Simulation summary

* 1T-PtS2 in P-3m1: r2SCAN-L volume 20.4 Å³/atom [experiment: volume 18.26 Å³/atom (diffraction)]
* BaO₅Sm₂Zn in Pnma: PBE+D3 volume 14.6 Å³/atom [experiment: volume 14.66 Å³/atom (diffraction)]
* rock-salt AgF: RPBE formation energy -0.93 eV/atom [experiment: formation enthalpy -1.06 eV/atom (298 K)]
* Al₂O₁₂W₃ in Pbcn: DFT (PBEsol) (remark: the highest of several in any direction) LO phonon at Γ 1040 cm⁻¹
* O₁₁Pb₂Se₂V₂ in P1̄: r2SCANh formation energy -1.69 eV/atom
* chalcopyrite GeP₂Zn: r2SCAN+rVV10 (remark: without LO-TO splitting) highest zone-center phonon 398 cm-1 [experiment: highest zone-centre phonon 399 cm⁻¹ (optical phonon spectroscopy)]
* tetragonal rutile O₂Sn: AM05 calculated band gap 0.97 eV [experiment: band gap 3.7 eV (rutile, 0 K)]
* α-Cr₂O₃: BLYP volume 10.1 Å³/atom [experiment: volume 9.65 Å³/atom (diffraction)]
* La₂MgO₆Ti in P2₁/c: PBE+D3 lattice constant a 5.548 Å, lattice constant b 5.595 Å, lattice constant c 9.612 Å, cell angle β 125.17 degrees [experiment: a = 5.564 Å (powder XRD, on the paper's own axes)]
* α-As₂BaZn₂ in Pnma: r2SCAN meta-GGA formation energy -0.84 eV/atom
* O₇Re₂ in P2₁2₁2₁: r2SCAN+rVV10 volume 13.8 Å³/atom [experiment: volume 14.38 Å³/atom (diffraction)]
* beta-GeTe: r2SCAN0 calculated band gap 0.79 eV [experiment: GeTe (R3m): optical gap 0.8 eV (crystalline, approximate absorption edge, probably Burstein-shifted above the true gap)]